First-principles data

Compound; Space group; Case; Method; Remark; Result; measured
La3CoSn; Pm-3m; +1.6% biaxial strain in the (111) plane; OFR2; -; "density of states within about 0.2 eV of the Fermi level 0.728 states/eV per atom; energy relative to the unstrained cell 4.624 meV/atom; mean in-plane stress, positive in tension 1.701 GPa"; -
MnGaGe; P4/nmm; -; DFT-PBEsol; -; "density of states within about 0.2 eV of the Fermi level 0.644 states/eV per atom; spin polarisation near the Fermi level -55.18 %; largest spin moment on one atom 1.772 μB"; ordered moment = 1.66 μB (Cu2Sb type, for Mn, M(I) site)
Ga3AsBi2; P3m1; -; r²SCAN+D3(BJ); -; density of states within about 0.2 eV of the Fermi level 0.074 states/eV per atom; -
Nb2Cu3; Immm; keeping the Nb2Pd3 lattice; DFT (LDA); -; density of states within about 0.2 eV of the Fermi level 0.808 states/eV per atom; -
HfPtAl; P6_3/mmc; keeping the TiPtAl lattice; DFT-HSE06; -; density of states within about 0.2 eV of the Fermi level 0.373 states/eV per atom; -
CaYPt2; P4/mmm; +1.5% [001] uniaxial strain; DFT-HSE06; -; "density of states within about 0.2 eV of the Fermi level 0.424 states/eV per atom; energy relative to the unstrained cell 1.266 meV/atom; uniaxial stress, positive in tension 1.543 GPa"; -
Ti3Cu4; I4/mmm; +1% [001] uniaxial strain; DFT-HSE06; -; "density of states within about 0.2 eV of the Fermi level 0.307 states/eV per atom; spin polarisation near the Fermi level -3.27 %; largest spin moment on one atom 0.579 μB; energy relative to the unstrained cell 0.537 meV/atom; uniaxial stress, positive in tension 1.354 GPa"; unstrained Ti3Cu4 (I4/mmm): ordered moment = 0.17 μB (single crystal, for Ti, 5 K, single-crystal neutron diffraction)
ZrZn2Ga; Fm-3m; -; rev-vdW-DF2; -; "density of states within about 0.2 eV of the Fermi level 0.597 states/eV per atom; mean Fermi velocity 6.136 10⁵ m/s"; -
Ce2TeH4; R-3m; -; AM05; -; "density of states within about 0.2 eV of the Fermi level 2.118 states/eV per atom; spin polarisation near the Fermi level 93.55 %; largest spin moment on one atom 0.885 μB"; -
CoCu5; Cmmm; -; vdW-DF2; -; "density of states within about 0.2 eV of the Fermi level 0.733 states/eV per atom; spin polarisation near the Fermi level -58.83 %; largest spin moment on one atom 1.393 μB"; -
ZrPd5Ga; P4/mmm; -; DFT-r2SCAN; -; density of states within about 0.2 eV of the Fermi level 0.161 states/eV per atom; -
cubic perovskite barium ruthenate; -; -; OFR2; doubtful; "density of states within about 0.2 eV of the Fermi level 0.428 states/eV per atom; largest spin moment on one atom 1.277 μB"; -